{"formula": "ZnPdP4", "sg": "Pc, no. 7", "case": "-3% uniaxial strain along [001]", "xc": "PET-MAD-S 1.6 (machine-learned potential)", "volume [Å³/atom]": 16.8}
{"formula": "V4Sr5LiO15", "sg": "R-3m, no. 166", "xc": "PBE+U", "volume [Å³/atom]": 11.9}
{"formula": "FeNaKF4", "sg": "I4mm, no. 107", "xc": "PBEsol", "volume [Å³/atom]": 14.7}
{"formula": "inverse spinel Ga2MgO4", "sg": "Imma, no. 74", "xc": "GFN1-xTB (tight binding)", "volume [Å³/atom]": 10.6}
{"formula": "ZnPrSbO", "sg": "P4/nmm, no. 129", "xc": "MACE-MPA-0 (machine-learned potential)", "volume [Å³/atom]": 21.3}
{"formula": "AuLiO", "sg": "Fddd, no. 70", "case": "at 5 GPa", "xc": "PET-MAD-S 1.6 (machine-learned potential)", "volume [Å³/atom]": 12.1}
{"formula": "bcc Au", "measured": "Au (Fm-3m): volume = 16.88 Å³/atom (293 K, diffraction)", "xc": "WC", "volume [Å³/atom]": 17.1}
{"formula": "Sn4C9Si3", "sg": "P3m1, no. 156", "xc": "rVV10", "volume [Å³/atom]": 13.3}
{"formula": "CsCl-type GaNi", "measured": "volume = 12.02 Å³/atom (diffraction)", "xc": "r2SCAN", "volume [Å³/atom]": 11.9}
{"formula": "CeOSe", "sg": "F-43m", "xc": "SevenNet-0 (machine-learned potential)", "volume [Å³/atom]": 20.6}
{"formula": "HfSnS4", "sg": "Cmmm", "case": "-0.75% biaxial strain in the (001) plane", "xc": "MACE-MPA-0 (machine-learned potential)", "volume [Å³/atom]": 22.8}
{"formula": "Al2In4As5Sb", "sg": "Cm, no. 8", "case": "+2% biaxial strain in the (100) plane", "xc": "PET-OMAD-S (machine-learned potential)", "volume [Å³/atom]": 28.1}
{"formula": "Sn2Hg3Ag3", "sg": "Pmm2, no. 25", "xc": "PBE", "volume [Å³/atom]": 21.9}
{"formula": "Cu3Ag3Au2", "sg": "P4mm, no. 99", "xc": "LDA", "volume [Å³/atom]": 14.3}
{"formula": "alpha-PbO2-type SnO2", "sg": "Pbcn, no. 60", "measured": "SnO2 (P42/mnm): volume = 11.91 Å³/atom (diffraction)", "xc": "PBEsol", "volume [Å³/atom]": 11.9}
{"formula": "ordered In0.5Ga0.5Se0.75Te0.25", "sg": "P3m1, no. 156", "case": "-1.6% biaxial strain in the (0001) plane", "xc": "PBE+D3(BJ)", "volume [Å³/atom]": 27.6}
{"formula": "VCa3CAs2", "sg": "P-6m2, no. 187", "xc": "PBEsol", "volume [Å³/atom]": 21.5}
{"formula": "C54 TiSi2", "measured": "volume = 14.14 Å³/atom (diffraction)", "xc": "SevenNet-l3i5 (machine-learned potential)", "volume [Å³/atom]": 14.2}
{"formula": "Sn3HfO8", "sg": "Pmmm, no. 47", "xc": "r2SCAN", "volume [Å³/atom]": 12.2}
{"formula": "GeRuSe4", "sg": "Cmmm, no. 65", "case": "at 2 GPa", "xc": "PBE", "volume [Å³/atom]": 21.9}
{"formula": "AgCsO", "sg": "I4/mmm, no. 139", "measured": "volume = 26.96 Å³/atom (diffraction)", "xc": "PBEsol", "volume [Å³/atom]": 26.3}
{"formula": "Co", "sg": "Fd-3m", "measured": "Co (Fm-3m): volume = 11.13 Å³/atom (diffraction)", "xc": "r2SCAN", "volume [Å³/atom]": 11.2}
{"formula": "yuanjiangite (SnAu)", "measured": "volume = 22.35 Å³/atom (diffraction)", "xc": "LDA", "volume [Å³/atom]": 21.9}
{"formula": "HgCs2GeCl6", "sg": "Amm2, no. 38", "case": "+1.5% uniaxial strain along [001]", "xc": "r2SCAN", "volume [Å³/atom]": 31.1}